Computed values

CuZn4O5 in R3m
functional: MACE-MPA-0 (machine-learned potential)
modulus of rigidity (Hill average): 33.06 GPa
Young's modulus E in the Hill approximation: 91.21 GPa
C11: 190.0 GPa
C12: 104.7 GPa
C13: 85.83 GPa
C33: 200.4 GPa

Sr2RuNbO6 in P4/mmm, +0.8% biaxial strain in the (110) plane
functional: GGA-PBE
density of states within about 0.2 eV of the Fermi energy: 0.244 states/eV per atom
spin polarization near EF: -44.66 %
highest spin magnetic moment among all atomic sites: 0.883 Bohr magnetons
E(ε) − E(0): 1.405 meV atom⁻¹
half-trace of the in-plane stress tensor (compression negative): 2.311 GPa

ZrTiCo2Sb2 in P-4m2
functional: r²SCAN
remark: doubtful
electron band mass: 1.74 m_e

CrReS4 in P2/m, monoclinic
functional: PET-OMat-S (machine-learned potential)
average volume per atom: 16 Å³/atom

ScNbO4 in P-4m2
functional: GGA-PBEsol
computed E_gap: 1.8 eV
observed: ScNbO4 (monoclinic wolframite-type, P2/c): band gap 4.8 eV (powder, UV-vis diffuse reflectance)

MgSn3O4 in P4mm, tetragonal, at a pressure of 0.5 GPa
functional: rev-vdW-DF2
computed E_gap: 1.1 eV

Na2O in Pn-3m, cubic
functional: DFT-LDA
average volume per atom: 20 Å³/atom
observed: Na2O (Fm-3m): volume 14.25 Å³/atom (diffraction)

InAlO3 in P6_3/mmc, hexagonal
functional: PBE0
computed E_gap: 4.5 eV

Pt3PdSi2 in Amm2, orthorhombic, ε_biax = -1% in the (010) plane
functional: MACE-MPA-0 (machine-learned potential)
average volume per atom: 15 Å³/atom

MgZn5O6 in P3m1, -1.5% uniaxial strain along [1-100]
functional: rigid-ion Morse (force field)
average volume per atom: 12 Å³/atom

ScFeTe3 in Pm-3m, cubic
functional: AM05
density of states within about 0.2 eV of the Fermi energy: 1.583 states/eV per atom
spin polarization near EF: -54.62 %
highest spin magnetic moment among all atomic sites: 2.244 Bohr magnetons

Ga2Al2GeO8 in Cm
functional: SevenNet-l3i5 (machine-learned potential)
lowest q = 0 optical phonon frequency ν_opt (minus sign if imaginary): 119.6 cm^-1